Formula  Space group  Method  Mean atomic volume [Å^3/atom]  experiment
Ag<sub>2</sub>AsCuSe<sub>4</sub>  I-4  r2SCAN  24.3  -
hübnerite (manganese(II) tungstate)  -  r²SCAN+U+rVV10  11.5  volume = 11.58 Å³/atom (diffraction)